[PBEsol, with the gap widened to HSE06's] Be₃ZnSe₄ (P-43m, no. 215), carriers: holes: high-frequency dielectric constant with the band gap corrected to the HSE06 value = 5.7, static dielectric constant ε_0 with a scissor correction to the HSE06 gap = 7.9
[the Boltzmann equation for a metal (r2SCAN, scaled by Ziman's formula, with PBEsol's spin-orbit correction)] Os₃RuTi₄ (P4/mmm, no. 123): r2SCAN Ziman electron-phonon resistivity at 77 K, SOC-corrected where applicable = 0.67 μΩ-cm
[r2SCAN with independent particles and HSE06's gap, where absorption reaches 1 per μm] LiCaBr3Cl2 (Pnma), gap: HSE06, wavelength: 589, thickness: 500: optical absorption edge taken at α = 1 μm⁻¹ = 2.96 eV
[r2SCAN+DMFT at 600 K with a fixed double counting, paramagnetic, with an assumed rate for phonons] MnPdCu6 (Fm-3m), double counting: fixed, bands: r2scan, kelvin: 600 (remark: sensitive to the assumed scattering): thermopower at 600 K from DMFT = 45 μV K⁻¹
[r²SCAN] Li2NiOsIr4 (Pmm2): bulk modulus B_0 = 240 GPa
[r²SCAN] Na₂Si₂O₅ (P2₁/c, no. 14) (remark: without LO-TO splitting): top zone-centre optical mode = 1162 1/cm
[r²SCAN] tetragonal CrB (I41/amd): shear modulus G = 244 GPa, tensile modulus = 562 GPa
[r2SCAN+rVV10] Hf₄MnS₈ (F-43m, no. 216): ΔE_f = -1.68 eV per atom
[r2SCAN+rVV10] SnZr₅Te₂ (I4/mcm, no. 140): magnetic moment = 0.00 μB/atom
[r²SCAN] LaYO₄ (Cm, no. 8): electronic dielectric permittivity ε_el (r2SCAN meta-GGA) = 4.04
[r2SCAN's bands fitted to HSE06's (with spin-orbit coupling)] CuAu3Ga2Al2Te8 (P-4), temperature: 600, bands: hse06, doping: 19: HSE06+SOC band gap of the bands used (negative for band overlap) = 0.82 eV
[r2SCAN+rVV10] Cs2PtTe4Se12 (P-4b2): cell volume per atom = 31.7 Å³ per atom
[r²SCAN] GaZnCaSi₅As₂ (P-3m1, no. 164): shear modulus G = 55 GPa, tensile modulus = 135 GPa
[r²SCAN] Zr₅KN₆ (P-3m1, no. 164): electrical resistivity of a square nanowire 8 nm wide at 300 K (r2SCAN) = 53.6 μΩ-cm
[GGA-PBEsol] Tl₂Sb₂O₉P₂ (P2₁/c, no. 14), (010) face: ionisation energy = 5.63 eV
[r²SCAN] KSrGeNbO6 (F-43m): shear modulus G = 124 GPa, tensile modulus = 306 GPa
[r2SCAN+rVV10] BiGaKSb₂As (Pnma, no. 62): ΔE_f = -0.34 eV per atom
[r²SCAN] NbNaTe₂ (P6₃/mmc, no. 194), (0001) face: surface energy = 0.53 J/m^2
[HSE] ordered In₀.₂₅Ga₀.₇₅N (Cm, no. 8): κ_ph(300 K) along a from HSE06 Boltzmann transport calculations = 74.63 W/mK, HSE06 phonon thermal conductivity in the b direction at 300 K from Boltzmann transport theory = 99.20 W/mK, lattice thermal cond. κ_latt ∥ c (T = 300 K, HSE06, Boltzmann eq.) = 80.99 W/mK, κ-weighted median phonon MFP (HSE06, BTE, 300 K) = 345.8 nm, mean lattice contribution to the thermal conductivity at 300 K with all elements monoisotopic (Boltzmann equation, HSE06) = 91.63 W/mK, 4ph share of the total scattering rate of heat-carrying phonons at 300 K (HSE06 phonon BTE) = 4.0 %; vs observed: In0.25Ga0.75N (alloy, P63mc): thermal conductivity = 2.8 W/(m K) (film, 608 nm, 295 K, time-domain thermoreflectance)
[a photodiode's simulation (drift-diffusion, with HSE06's gap and AMSET on r2SCAN's bands)] AlGaZnGeAs₄ (I-4, no. 82), wavelength: 630, thickness: 500, diameter: 5, bias: 0, gap: HSE06, bands: semilocal: PD bandwidth = 74.38 GHz, QE at 630 nm = 95 %, bandwidth-efficiency product = 70.32 GHz, J_sat = 12775.0 A/cm²
[r²SCAN] VBiK₂O₆ (Pnma, no. 62): cell volume per atom = 17.1 Å³ per atom
[r²SCAN] ordered Rb₀.₅Na₀.₅AlC₂N₄ (P2₁2₁2, no. 18): shear modulus G = 35 GPa, tensile modulus = 92 GPa
[HSE] IrBO₃ (P6₃/m, no. 176): magnetic moment = 0.00 μB/atom
[r²SCAN] Y₄AsS₃ (I4/mmm, no. 139): volumetric mass density = 4.96 g/cm3, E_hull (compound itself excluded from the hull) = -1 meV per atom, cohesive energy (E_coh) = 5.70 eV per atom, density of states at the Fermi level = 0.41 per eV per atom